According to DFT-HSE06, MgZnO2 (space group P4/mmm) (+2% uniaxial strain along [100]) has a computed band gap of 3.51 eV. As measured, Mg0.5Zn0.5O (alloy) has a band gap of 4.5 eV (film).
According to HSE06+D4, indium copper oxide (InCu7O4) (space group C2/m, no. 12) (ε_[001] = +1%, uniaxial) has a computed band gap of 1.33 eV.
At the PBE0@PBE level, magnesium zinc oxide (MgZn2O3) (space group Cm, no. 8) shows a computed band gap of 3.93 eV. As measured, MgZn2O3 (alloy, P63mc) has a band gap of 3.99 eV (film, optical transmission).
At the DFT-PBEsol level, ordered Mg0.25Zn0.75O (space group Pmm2, no. 25) (pressure: 20 GPa) shows a computed band gap of 1.37 eV. Measurements on Mg0.25Zn0.75O (alloy, wurtzite, P63mc) find a band gap of 3.8 eV (film, 300 K, optical absorption).
According to GW (G₀W₀@PBE), zirconium platinum sulfide (ZrPtS4) (space group P2/m, no. 10) (remark: doubtful: the step to a band edge, which was taken from another method's bands, may not hold here) has a computed band gap of 1.25 eV.
At the HSE06@PBE level, cadmium zinc tungsten oxide (CdZnW2O8) (space group P2, no. 3) (strained +1.5% in shear between [001] and [010]) shows a computed band gap of 4.71 eV.
At the TPSS level, cadmium tin selenide (CdSnSe2) (space group P4mm, no. 99) shows a computed band gap of 0.00 eV.
According to DFT-r2SCAN, TiZr3O8 (space group I4/mmm) (on the lattice of HfZr3O8) has a computed band gap of 2.02 eV.
According to PBE+rVV10L, cubic perovskite barium tin oxide (ε_[110] = +1.5%, uniaxial) has a computed band gap of 0.34 eV. When unstrained BaSnO3 (cubic perovskite, Pm-3m) is measured, the band gap is 2.95 eV (single crystal, optical transmission).
According to DFT-PBEsol, chalcopyrite magnesium silicon nitride has a computed band gap of 3.37 eV. As measured, MgSiN2 (Pna21) has a band gap of 5.6 eV (X-ray emission and absorption).
At the vdW-DF-C09 level, ordered HfS1.5Te0.5 (space group P3m1, no. 156) shows a computed band gap of 0.00 eV.
According to DFT-PBEsol, ordered Hf0.75Zr0.25 (space group Pmm2, no. 25) ((010) plane strained biaxially by +2.4%, remaining dimensions unchanged) has a computed band gap of 0.00 eV.
According to LAK, AsMgPSi (space group R3m, no. 160) has a computed band gap of 0.00 eV.
According to DFT-PBEsol, scandium vanadium silicide (ScVSi2) (space group Pmn21, no. 31) (ε_biax = +2% in the (001) plane) has a computed band gap of 0.00 eV.
According to B3LYP, scandium aluminum gallium nitride (Sc2AlGaN4) (space group Cm, no. 8) has a computed band gap of 2.63 eV.
According to DFT-PBEsol, iron chromium silicide (FeCrSi2) (space group P21, no. 4) (uniaxially strained by +3% along [100], zero transverse strain) has a computed band gap of 0.00 eV.
At the DFT-PBE level, intermetallic TlHg3 (space group Pm-3m, no. 221) shows a computed band gap of 0.00 eV.
According to DFT-HSE06, Al2CO (space group R3m) has a computed band gap of 0.27 eV.
According to vdW-DF-cx, Al3IrNbRu4Ti (space group Amm2, no. 38) (ε_biax = -0.75% in the (100) plane) has a computed band gap of 0.00 eV.
According to DFT-r2SCAN, HfTaSi2O8 (space group C2/m) has a computed band gap of 0.00 eV.
At the DFT-r2SCAN level, cadmium vanadium oxide (CdVO3) (space group Cmcm, no. 63) (initial space group Cmc21) shows a computed band gap of 1.06 eV.
At the DFT (LDA) level, lead bismuth tantalum oxide (Pb2BiTaO6) (space group P4/mmm, no. 123) (pressure: 9 GPa) shows a computed band gap of 0.00 eV.
At the optB88-vdW level, intermetallic Ti4Cu5Ni (space group P4/mmm, no. 123) shows a computed band gap of 0.00 eV.
According to DFT-PBE, Ag3Cl4F2Sc (space group I4/mmm, no. 139) (lattice parameters set to Na3ScF2Cl4 values) has a computed band gap of 2.63 eV.